Calculated properties

When TiMnO4 (space group Pmn21) is calculated with PBE (remark: not the ground state), the calculated electronic band gap is 1.26 eV.
We ran PBE+D3(BJ) on InGaSSe (space group No. 156) ((0001) in-plane biaxial strain of -1.2%) and found that its calculated electronic band gap is 0.86 eV.
We ran PBEsol on RbKAu2 (space group Fm-3m) (at 1 GPa) and found that its calculated electronic band gap is 0.00 eV.
When Ta2NbN3 (space group Cm) is calculated with WC, the calculated electronic band gap is 0.00 eV.
When ZnGe4S5 (space group No. 139) (under an applied pressure of 6 GPa) is calculated with PBE, the calculated electronic band gap is 0.00 eV.
In the lab, unstrained LiFeP2O7 (P21) shows an optical gap of 2.58 eV (single crystal, absorption edge in optical transmission). When LiFeP2O7 (space group No. 4) ((001) in-plane biaxial strain of -3%) is calculated with PBEsol (remark: doubtful), the calculated electronic band gap is 0.78 eV.
When L12 Pt3Zn (space group No. 221) is calculated with PBE+SOC, the calculated electronic band gap is 0.00 eV.
Experimentally, KCl (phase not stated) has a band gap of 8.7 eV (crystal band edge). We ran PBE on KCl (space group No. 194) and found that its calculated electronic band gap is 4.71 eV.